{"compound": "Ti₂N₂ClBr", "space_group": "Pmm2", "method": "PET-MAD-S 1.6+D3(BJ) (machine-learned potential)", "lowest zone-center optical phonon frequency (negative if imaginary) [cm⁻¹]": 51.30}
{"compound": "hafnium nickel arsenide (HfNi₄As₂)", "space_group": "P4₂/mnm", "method": "r2SCAN+rVV10", "density of states within about 0.4 eV of the Fermi energy [states/eV per atom]": 0.690}
{"compound": "tantalum tungsten molybdenum phosphide (TaWMo₃P₅)", "space_group": "P3m1", "system": "neutral Mo antisite on the P site (Mo_{P}) (site 4 of 5), 30-atom simulation cell, with respect to the elemental phases", "method": "DFT (r2SCAN)", "remark": "doubtful: it includes the strain energy of another functional's geometry", "formation energy E_f [eV]": 5.09}
{"compound": "intermetallic BeHg₂Zn", "space_group": "P2₁", "system": "(001) facet, slab thickness = 12.6 Å", "method": "PBE+D3(BJ)", "remark": "doubtful: it includes the strain energy of another functional's geometry", "E_surf [J m-2]": 0.86}
{"compound": "intermetallic Fe₅Co₂Ni₃", "space_group": "P2/m", "system": "Pt replacing Fe (Pt_{Fe}) (site 2 of 3), 10% Pt doping", "method": "DFT (PBEsol)", "a-axis length [Å]": 4.318, "unit cell dimension b [Å]": 2.495, "cell parameter along the c axis [Å]": 10.32, "mean dopant-site bond length (CN = 12) [Å]": 2.519, "lattice volume change on a per-atom basis [%]": 2.587}
{"compound": "NaPtInPb", "space_group": "F-43m", "method": "DFT (LDA)", "remark": "doubtful: it includes the strain energy of another functional's geometry", "heat of formation [eV/atom]": -0.23}
{"compound": "indium gallium oxide (In₃GaO₆)", "space_group": "R3", "system": "W replacing In (W_{In}) (site 3 of 3), 1 in every 12 substituted", "method": "DFT (LDA)", "remark": "doubtful: it includes the strain energy of another functional's geometry", "energy of substitution [eV]": 1.85}
{"compound": "intermetallic Bi₂Pd", "space_group": "I4/mmm", "system": "(100) facet, slab thickness = 6.7 Å", "method": "DFT (PBE)", "density of states within about 0.2 eV of the Fermi energy [states/eV per atom]": 0.551}
{"compound": "In₂GaTe₂Se", "space_group": "P3m1", "method": "PET-OMAD-S (machine-learned potential)", "heat of formation [eV/atom]": -0.31}
{"compound": "alpha-Sr₂VO₄", "system": "(001) facet, slab thickness = 6.3 Å", "method": "DFT (r2SCAN)", "mean NN distance [Å]": 2.133, "distance between the top and bottom atomic planes of the slab [Å]": 3.956, "shortest interatomic distance d_min [Å]": 1.897}
{"compound": "Pt3PdSi4", "space_group": "Pm", "system": "neutral Pd-on-Si antisite (site 3 of 4), 32-atom cell", "method": "DFT (r2SCAN)", "density of states within about 0.4 eV of the Fermi energy [states/eV per atom]": 0.200}
{"compound": "Mn2AuAl", "space_group": "Pmmm", "method": "DFT (PBEsol)", "mean atomic volume [A^3/atom]": 14.1}
{"compound": "iron arsenide (Fe₂As)", "space_group": "P4/nmm", "system": "(001) facet, slab thickness = 5.8 Å", "method": "DFT (PBEsol)", "workfunction [eV]": 4.26}
{"compound": "Ge₃H", "system": "isolated sheet, H → F in the outermost H layer", "method": "DFT (PBEsol)", "E_vac − E_VBM [eV]": 7.08}
{"compound": "beta-Si₃N₄", "space_group": "P6₃/m", "system": "(0001) facet, slab thickness = 7.3 Å", "method": "HSE06@PBE", "E_vac − E_VBM [eV]": 6.67}
{"compound": "1T-HfSe2", "space_group": "P-3m1", "system": "sheet, 3 layers", "method": "DFT (PBE)", "calculated direct gap Eg,dir [eV]": 1.382, "expt.": "bulk HfSe2 (1T, P-3m1): smallest direct gap 2.02 eV (reflectivity)"}